Calculated properties

stannite copper cadmium tin selenide (I-42m, #121) by PW91 -> calculated maximum bandgap in the neighbourhood of the Fermi energy 0.506 eV, calculated gap between the highest occupied and lowest unoccupied levels 0.000 eV; vs lab value: band gap = 0.96 eV
W2MoS6, neutral Mo-on-S antisite (next to 2 Mo and 1 W) in a sheet, 27-atom cell by DFT (PBE) -> total magnetic moment per cell 2 Bohr magnetons, maximum spin magnetic moment on a single atom 1.626 Bohr magnetons
PtNiGeSi (P21/m, #11) by r2SCAN+rVV10 -> formation energy per atom -0.5 eV atom⁻¹
zirconium nitride (P63/mmc, #194) by DFT (PBE) -> volume 12 Å^3/atom; vs lab value: ZrN (Fm-3m): volume = 11.99 Å³/atom (diffraction)
Ti3HfCN3 (P4/mmm, #123), neutral vacant N site (next to 6 Ti), supercell size: 32 atoms by DFT (PBE) -> near-Fermi-level density of states (DOS, window half-width ≈ 0.4 eV) 0.349 states/eV per atom
ordered AlP0.6As0.4 (R3m, #160) by rSCAN -> electron effective mass 0.33 m₀
sodium chloride, (110) surface, film thickness 11.9 Å by HSE06 hybrid DFT -> calculated band gap 5.6 eV; vs lab value: bulk NaCl (Fm-3m): band gap = 9.1 eV
Mn2CoAu (P4/mmm, #123), (110) surface, film thickness 4.2 Å by DFT (PBE) (remark: not the ground state; doubtful: it includes the strain energy of another functional's geometry) -> surface energy per unit area 1.5 J/m2
ordered Sn0.5Ge0.5Se (P21/m, #11), atomically thin sheet, thickness of 3 layers by HSE06@PBE (remark: doubtful: the step to a band edge, which was taken from another method's bands, may not hold here) -> CBM depth below vacuum 3.3 eV
2H delafossite GaCuO2, (10-10) surface, film thickness 7.9 Å by HSE06+D3(BJ) -> VBM depth below vacuum 5.8 eV
R8 germanium, (11-20) surface, 17.5-Å-thick slab passivated with hydrogen by DFT (PBE) -> calculated band gap 0.0 eV
L12 TiNi3 (Pm-3m, #221), (111) surface, film thickness 4.1 Å by DFT (PBEsol) -> surface energy per unit area 2.4 J/m2
Ag3Al (Pmmn, #59), (100) surface, film thickness 9.2 Å by PET-OMat-S (machine-learned potential) -> surface energy per unit area 0.8 J/m2
SnBi, thin (001)-oriented layer, approximately 10 Å thick, with Al on the outermost Sn sites by PBE+D3(BJ) -> electron work function 4.1 eV
Ge3Si3N8 (P-6), neutral Si-on-Ge antisite, 28-atom cell by AM05 -> calculated maximum bandgap in the neighbourhood of the Fermi energy 3.210 eV, calculated gap between the highest occupied and lowest unoccupied levels 3.210 eV
MgCdZnTe3 (P63mc, #186), (10-10) surface, film thickness 11.6 Å by DFT (PBE) (remark: doubtful: it includes the strain energy of another functional's geometry) -> surface energy per unit area 0.2 J/m2